| compound | space group | case | theory | remark | result | experiment |
|---|---|---|---|---|---|---|
| ordered Zr0.5Ti0.5N | C2/m | - | r2SCAN | - | density of states within about 0.4 eV of the Fermi level 0.391 states/eV per atom | - |
| Co4CuZnS8 | F-43m | - | PET-OMat-S (machine-learned potential) | - | transverse speed of sound in a polycrystal 2.840 km/s; elastic Debye temperature 379.6 K | - |
| ordered Hf0.5Zr0.5TaSi2 | Pmm2 | - | r2SCAN | - | lattice constant a 3.041 Å; lattice constant b 8.506 Å; lattice constant c 5.220 Å | - |
| AlB2-type TiB2 | P6/mmm | - | MACE-MPA-0 (machine-learned potential) | - | volume 8.5 Å³/atom | volume = 8.55 Å³/atom (diffraction) |
| NiCoFe2 | Pmma | (100) face, film thickness 3.5 Å | MACE-MPA-0 (machine-learned potential) | - | surface energy 2.12 J/m2 | - |
| HfGeO4 | Pmn21 | - | MACE-MPA-0 (machine-learned potential) | - | formation energy -2.64 eV/atom | - |
| V2N | I41/amd | (110) face, film thickness 4.2 Å | WC | - | density of states within about 0.2 eV of the Fermi level 1.163 states/eV per atom | - |
| ordered Mg0.25Cd0.25Zn0.5O | Cm | (010) face, film thickness 6.8 Å | PBE | - | ionization potential 5.84 eV | - |
| Ga2InAs3 | Cmc21 | (110) face, film thickness 4.0 Å | PBEsol | - | mean distance to the nearest neighbour 2.435 Å; distance between the film's outermost nuclei 3.214 Å; shortest distance between two atoms 2.400 Å | - |
| Cu6Ni | C2/m | - | PBE | - | lattice constant a 8.450 Å; lattice constant b 2.557 Å; lattice constant c 7.625 Å; density 8.912 g/cm³; mean distance to the nearest neighbour 2.529 Å; β of the conventional cell 95.60 ° | - |
| ordered CrSiTe2.5S0.5 | - | ultrathin sheet | WC | - | computed band gap 0.60 eV | - |
| Al2Pd2La | P4/nmm | (100) face, film thickness 8.8 Å | PET-OMAD-S (machine-learned potential) | - | surface energy 1.14 J/m2 | - |
| GeBiSb3Se7 | P3m1 | Sn substituting for Sb (site 2 of 3), 1 in 12 | LDA | doubtful: it includes the strain energy of another functional's geometry | substitution energy -0.11 eV | - |
| ZrCsBr3 | P63/mmc | (10-10) face, film thickness 13.8 Å | PET-MAD-S 1.6 (machine-learned potential) | - | surface energy 0.10 J/m2 | - |
| HfTiCN | R3m | - | MACE-MPA-0 (machine-learned potential) | - | volume 11.0 Å³/atom | - |
| TiSiC2 | P63mc | (10-10) face, film thickness 11.2 Å | PBE | - | computed smallest direct gap 0.559 eV | - |